Computed values

Q: What does HSE06 give for Li47TcO24 (Pm)?
A: The calculated energy band gap is 2.65 eV.

As measured, Cu2O(SeO3) (P213) has a band gap of 2.5 eV (cubic chiral, single crystal, 15 K, spectroscopic ellipsometry).
Q: What does r²SCAN+U give for cubic copper oxyselenite?
A: The calculated energy band gap is 2.11 eV.

Q: What does r²SCAN+rVV10 give for Mo$_4$N$_3$ (Imm2, #44)?
A: The calculated energy band gap is 0.00 eV.

Q: What does HSE06 give for Ga$_3$AsO$_6$ (R3m, #160)?
A: The calculated energy band gap is 4.72 eV.

Q: What does r2SCAN give for InTiNbO5 (Pnma) (no spin)?
A: The calculated energy band gap is 1.81 eV.

Task: estimate the HSE06 result for SrLaInS4 (Pnma).
Answer: calculated energy band gap 2.71 eV

Q: What does HSE06 give for scheelite-type SrZnF$_4$?
A: The calculated energy band gap is 7.61 eV.

Q: What does r²SCAN+U give for Ca$_3$V$_{17}$O$_{20}$ (R$\bar{3}$m, #166)?
A: The calculated energy band gap is 1.03 eV.

Task: estimate the DD-RSH-CAM with spin-orbit coupling result for Si$_2$As$_2$H$_7$ (P$\bar{1}$, #2).
Answer: calculated energy band gap 4.54 eV

Q: What does HSE06 give for BeWN$_2$ (P6$_3$mc, #186)?
A: The calculated energy band gap is 1.90 eV.

Q: What does HSE06 give for ScInP$_2$ (P3m1, #156)?
A: The calculated energy band gap is 1.25 eV.

Q: What does r2SCAN give for Zr$_4$Ge$_4$Sb$_3$As (P4mm, #99)?
A: The calculated energy band gap is 0.00 eV.

Task: estimate the r²SCAN+rVV10 result for FrDySe$_2$ (R$\bar{3}$m, #166) (remark: 4f levels left out).
Answer: calculated energy band gap 2.08 eV

Q: What does DD-r²SCANH with spin-orbit coupling give for Hf3GeO8 (P-43m)?
A: The calculated energy band gap is 6.92 eV.

Q: What does HSE06 give for YInSe$_2$ (R$\bar{3}$m, #166)?
A: The calculated energy band gap is 1.17 eV.

Measurements on CdAl2S4 (I-4) find a band gap of 3.82 eV (single crystal, 295 K, transmittance and reflectance).
Task: estimate the r²SCAN+rVV10 result for CdAl$_2$S$_4$ (cadmium thioaluminate) (P$\bar{3}$m1, #164).
Answer: calculated energy band gap 1.98 eV